{"compound": "half-Heusler ScPdSb", "system": "P = 3 GPa", "method": "HSE06 hybrid DFT", "calculated VBM–CBM gap [eV]": 0.51, "experiment": "ScPdSb (F-43m) at ambient pressure: band gap 0.23 eV"}
{"compound": "GeS (germanium monosulfide)", "space_group": "R3m", "method": "PET-OMAD-S (machine-learned potential)", "mean atomic volume [Å3/atom]": 19.5, "experiment": "GeS (Pnma): volume 20.48 Å³/atom (diffraction)"}
{"compound": "CsNa3F4", "space_group": "Pm-3m", "method": "DFT (PBEsol)", "compression modulus [GPa]": 35}
{"compound": "In4P3Bi", "space_group": "I-42m", "method": "revTPSS", "remark": "doubtful: it includes the strain energy of another functional's geometry", "E_f [eV/atom]": -0.04}
{"compound": "CdAg2S2", "space_group": "P-3m1", "method": "PET-OMat-S (machine-learned potential)", "E_f [eV/atom]": -0.18}
{"compound": "Sc2GaAlN4", "space_group": "R3m", "method": "PBEsol on HSE06 bands+SOC", "electron mobility (directional average, 300 K) [cm²/Vs]": 279.9, "electron mobility in the ab plane at 300 K [cm²/Vs]": 304.9, "electron mobility along the c axis at 300 K [cm²/Vs]": 230.0, "μ_h (300 K, directional average) [cm²/Vs]": 154.8, "μ_h in the basal plane at 300 K [cm²/Vs]": 61.72, "hole mobility parallel to c at T = 300 K [cm²/Vs]": 341.0}
{"compound": "TaHfN", "space_group": "P4/nmm", "method": "PET-OMAD-S (machine-learned potential)", "remark": "without LO-TO splitting", "highest phonon wavenumber at q = 0 (without LO–TO splitting) [cm-1]": 494}
{"compound": "ZrHf2C3", "space_group": "Immm", "system": "on the lattice of ZrTa2C3", "method": "DFT (PBE)", "electronic DOS in a window of about ±0.2 eV centered on the Fermi energy [states/eV per atom]": 0.140}
{"compound": "rhombohedral aluminum carbide", "system": "+2.4% uniaxial strain parallel to [0001]", "method": "HSE06 hybrid DFT", "calculated VBM–CBM gap [eV]": 2.13, "experiment": "unstrained Al4C3 (R-3m): band gap 2.3 eV (single crystal, optical absorption)"}
{"compound": "RbYTe2", "space_group": "R-3m", "method": "DFT-LDA", "softest optical mode frequency at q = 0 (negative if unstable) [cm-1]": 72.10, "average high-frequency dielectric constant": 7.124, "long-wavelength refractive index n_∞ averaged over polarisation directions": 2.669, "optical birefringence (extraordinary minus ordinary)": -0.453}
{"compound": "zinc-blende aluminum phosphide", "space_group": "F-43m", "system": "shear strain of +1.5% between the [001] and [110] directions", "method": "PBE+D4", "strain energy per atom [meV per atom]": 0.884, "shear stress component [GPa]": 0.934}
{"compound": "Mg2ZnO3", "space_group": "I4/mmm", "system": "(001) in-plane biaxial strain of +2.25%", "method": "GW (G0W0@PBE)", "calculated VBM–CBM gap [eV]": 4.29}
{"compound": "2H-tin disulfide", "system": "P = 1.5 GPa", "method": "GW (G0W0@PBE)", "calculated VBM–CBM gap [eV]": 1.74, "experiment": "SnS2 (CdI2 type, P-3m1) at ambient pressure: band gap 2.22 eV (single crystal, 300 K, indirect, allowed transitions, optical absorption)"}
{"compound": "Nb4Al2CN", "space_group": "P-3m1", "method": "DFT-LDA", "electronic DOS in a window of about ±0.2 eV centered on the Fermi energy [states/eV per atom]": 0.392}
{"compound": "wurtzite zinc oxide", "space_group": "P63mc", "system": "+2.25% uniaxial strain parallel to [0001]", "method": "WC", "softest optical mode frequency at q = 0 (negative if unstable) [cm-1]": 105.2}
{"compound": "α-lithium oxide", "system": "P = 10 GPa", "method": "DFT (PBEsol)", "mean atomic volume [Å3/atom]": 7.3, "experiment": "Li2O (Fm-3m) at ambient pressure: volume 8.22 Å³/atom (diffraction)"}
{"compound": "L10 AuCu", "space_group": "P4/mmm", "method": "r2SCAN meta-GGA", "electronic DOS in a window of about ±0.2 eV centered on the Fermi energy [states/eV per atom]": 0.291, "average Fermi velocity [10⁵ m/s]": 11.75}
{"compound": "infinite-layer CaCuO2", "system": "P = 5 GPa", "method": "DFT (PBEsol)", "mean atomic volume [Å3/atom]": 11.1}
{"compound": "Nb2ZrTiN4", "space_group": "P4mm", "system": "fixed Hf2ZrTiN4 cell", "method": "DFT (PBEsol)", "electronic DOS in a window of about ±0.2 eV centered on the Fermi energy [states/eV per atom]": 0.446}
{"compound": "MgCdTe2", "space_group": "Cm", "method": "DFT (PBEsol)", "modulus of rigidity (Hill average) [GPa]": 12.14, "aggregate Young's modulus Y (VRH) [GPa]": 32.97, "ω_max(Γ) of the simulation cell [cm-1]": 261.3, "ΔH_mix relative to CdTe (P63mc) and MgTe (P63mc) [meV per atom]": 2.554, "ν_H": 0.358, "polycrystalline longitudinal sound velocity [km s⁻¹]": 3.376}
{"compound": "Hf3TiB8", "space_group": "P6/mmm", "method": "PET-OMAD-S (machine-learned potential)", "compression modulus [GPa]": 229}
{"compound": "rock-salt zinc sulfide", "space_group": "Fm-3m", "method": "DFT (PBEsol)", "modulus of rigidity (Hill average) [GPa]": 51.13, "aggregate Young's modulus Y (VRH) [GPa]": 131.1, "total energy per atom referenced to the zinc-blende (B3) structure [meV per atom]": 270.9, "ν_H": 0.281, "polycrystalline longitudinal sound velocity [km s⁻¹]": 5.734, "polycrystalline transverse sound velocity [km s⁻¹]": 3.162, "experiment": "ZnS (F-43m): Poisson's ratio 0.28 (Cleartran), transverse speed of sound 2.776 km/s (295 K, Voigt-Reuss-Hill average of measured elastic constants); ZnS (cubic, F-43m): shear modulus 33 GPa (polycrystal, 293 K, isotropic average from single-crystal data); ZnS (phase not stated): Young's modulus 75 GPa (CVD material); ZnS (sphalerite, F-43m): longitudinal speed of sound 5.31 km/s (mean value for mineral)"}
{"compound": "fcc La", "space_group": "Fm-3m", "method": "WC", "electronic DOS in a window of about ±0.2 eV centered on the Fermi energy [states/eV per atom]": 1.878, "average Fermi velocity [10⁵ m/s]": 4.318}
{"compound": "Sr", "space_group": "Im-3m", "method": "DFT-LDA", "electronic DOS in a window of about ±0.2 eV centered on the Fermi energy [states/eV per atom]": 0.832, "average Fermi velocity [10⁵ m/s]": 3.320, "direction-averaged ω_p [eV]": 2.689, "directionally averaged resistivity–mean free path product [10⁻¹⁶ Ω m²]": 30.10}
{"compound": "Pt2Si (diplatinum silicide)", "space_group": "I4/mmm", "system": "shear strain of +1.12% between the [100] and [001] directions", "method": "SevenNet-l3i5 (machine-learned potential)", "remark": "doubtful: this method may have relaxed the cell to another structure than the given one; without LO-TO splitting", "highest phonon wavenumber at q = 0 (without LO–TO splitting) [cm-1]": 288}
{"compound": "Hf2VCN2", "space_group": "P3m1", "method": "DFT (PBEsol)", "compression modulus [GPa]": 268}
{"compound": "griceite (lithium fluoride)", "system": "(111) in-plane biaxial strain of -1%", "method": "DFT (PBEsol)", "remark": "doubtful", "average lattice thermal conductivity at 300 K [W/mK]": 16.38, "lattice contribution to the thermal conductivity normal to the c axis at 300 K [W/mK]": 16.44, "lattice thermal conductivity in the c direction at 300 K [W/mK]": 16.25, "lattice thermal conductivity (κ_xx + κ_yy + κ_zz)/3 at 300 K with one isotope per element [W/mK]": 16.50, "experiment": "unstrained LiF (Fm-3m): thermal conductivity 11.3 W/(m K) (300 K), thermal conductivity 10 W/(m K) (273 K, isotopically pure 7Li); unstrained LiF (cubic, Fm-3m): thermal conductivity 11.3 W/(m K)"}
{"compound": "HgBr2 (mercuric bromide)", "space_group": "R-3m", "method": "HSE06 hybrid DFT", "calculated VBM–CBM gap [eV]": 2.37, "experiment": "HgBr2 (Cmc21): band gap 3.5 eV (end member of Hg(Br,I)2 series)"}
{"compound": "HfTaCN", "space_group": "P4/mmm", "method": "DFT (PBEsol)", "Debye temperature from elastic constants [K]": 553.7}
{"compound": "L21 ZrNi2Ga", "method": "DFT-LDA", "electronic DOS in a window of about ±0.2 eV centered on the Fermi energy [states/eV per atom]": 0.769, "average Fermi velocity [10⁵ m/s]": 3.404}
{"compound": "TaSiC2", "space_group": "P-4m2", "method": "SevenNet-0 (machine-learned potential)", "modulus of rigidity (Hill average) [GPa]": 50.49, "aggregate Young's modulus Y (VRH) [GPa]": 136.5, "elastic stiffness constant C11 [GPa]": 266.2, "elastic stiffness constant C12 [GPa]": 63.29, "elastic stiffness constant C13 [GPa]": 129.2, "elastic stiffness constant C33 [GPa]": 209.6}
{"compound": "TaTiMo", "space_group": "P3m1", "method": "EAM (force field)", "modulus of rigidity (Hill average) [GPa]": 70.40, "aggregate Young's modulus Y (VRH) [GPa]": 185.6, "elastic stiffness constant C11 [GPa]": 276.9, "elastic stiffness constant C12 [GPa]": 117.5, "elastic stiffness constant C13 [GPa]": 108.4, "elastic stiffness constant C33 [GPa]": 309.6}